rhombohedral Cu3TaSe3S [R3m] by r²SCAN -> density ρ 5.984 g/cm3, avg. NN distance rNN 2.364 Å, cell length a 7.889 Å, unit-cell edge length c 9.894 Å, Se–neighbour distance averaged over the 4 closest atoms 2.456 Å, S–neighbour distance averaged over the 4 closest atoms 2.320 Å
SbAsNb2O8 [Pm] by PBE+D3(BJ) -> calculated E_gap 2.4 eV
C14 Mg2Y [P63/mmc], (10-10) surface, 10.4 Å film by r²SCAN -> workfunction 3.4 eV
KSb2 [C2/m], (010) surface, 6.3 Å film by r²SCAN -> avg. NN distance rNN 3.022 Å, film thickness measured between the outermost atomic centers 4.103 Å, shortest interatomic contact 2.786 Å
Mg3CdF8 [P2/m] by HSE06@PBE -> calculated E_gap 7.0 eV
(100)-oriented orthorhombic ZrTi2O surface [Cmmm], 11.7 Å film by PBEsol -> near-Fermi-level density of states (DOS, window half-width ≈ 0.2 eV) 0.993 states/eV per atom
N-phase sodium metaniobate by PBEsol -> formation energy from the elements -2.6 eV/atom; vs experiment: NaNbO3 (Pbcm): formation enthalpy = -1315.9 kJ/mol (298 K)
Al2PAs [Cm], (010) surface, 6.0 Å film by PBE -> ionization energy 5.4 eV
tetragonal iron hemiboride (Fe2B) [I4/mcm] by r²SCAN -> near-Fermi-level density of states (DOS, window half-width ≈ 0.2 eV) 0.489 states/eV per atom, DOS spin polarization near EF -36.67 %, maximum spin magnetic moment on a single atom 2.377 μ_B; vs experiment: ordered moment = 1.9 μB (tetragonal CuAl2-type, for Fe)
Pd [Fm-3m] by MEAM (force field) -> volume per atom 15 Å3/atom; vs experiment: volume = 14.71 Å³/atom (diffraction)
monoclinic HfSi7C8 [Pm], neutral Si_C center (site 2 of 8), 32-atom cell by r²SCAN -> mean radial shift ⟨Δr⟩ of the defect's first neighbours (negative if inward) 0.233 Å, largest displacement of a host atom 0.329 Å
(11-20)-oriented trigonal MgCdZnO3 surface [P3m1], 6.7 Å film by PBE -> avg. NN distance rNN 1.965 Å, film thickness measured between the outermost atomic centers 5.553 Å, shortest interatomic contact 1.867 Å
CoPdGe2 [Pmn21] by PBEsol -> formation energy from the elements -0.3 eV/atom
tetragonal aluminum orthophosphate (AlPO4) [I-4] by LDA -> mh* (harmonic average over directions) 3.718 m0
LiTiO2, (001) film, about 8 Å thick, with In for the outermost Ti by optB88-vdW -> workfunction 3.9 eV
cubic zinc(II) sulfide, Sb_S center, 1 in 16 by PBEsol -> calculated largest energy gap near the Fermi level 1.429 eV, calculated energy gap between occupied and unoccupied states 0.000 eV; vs experiment: undoped ZnS (zincblende, F-43m): band gap = 3.54 eV (300 K, direct)
tetragonal Mg6CdZnO8 [P4/mmm], P_O center (next to 6 Mg), 1 in 16 by PBEsol -> ΔE_sub 7.5 eV
Janus PtSSe [P3m1], sheet, 3 layers by LDA (remark: doubtful) -> workfunction 5.8 eV
LaCoSi, (100)-oriented film, about 8 Å thick (on the ordered crystal's own axes), with Ga for the outermost Si by r²SCAN -> near-Fermi-level density of states (DOS, window half-width ≈ 0.2 eV) 0.772 states/eV per atom
monoclinic Sb4S3Se3 [Pm], neutral v_S center (site 2 of 6), 40-atom cell by HSE06@PBE -> calculated largest energy gap near the Fermi level 1.341 eV, calculated energy gap between occupied and unoccupied states 1.341 eV; vs experiment: Sb4S3Se3 (alloy, Pnma): band gap = 1.33 eV (nanostructure, optical absorption)
rhombohedral Ge2SiN4 [R3m] by PBE -> ⟨ε∞⟩ 6.155, static refractive index n(0) averaged over directions 2.481
Ge3C [P3m1], neutral C-on-Ge antisite (next to 3 C), 36-atom cell by PBE -> near-Fermi-level density of states (DOS, window half-width ≈ 0.4 eV) 0.269 states/eV per atom
orthorhombic MnFe3 [Cmmm] by PBEsol -> volume per atom 11 Å3/atom
2H-tungsten(IV) telluride by rSCAN -> calculated E_gap 0.9 eV; vs experiment: WTe2 (1T', 6-layer polytype): band gap = 0.06 eV (quantum spin Hall monolayer on bilayer graphene/6H-SiC, scanning tunneling spectroscopy)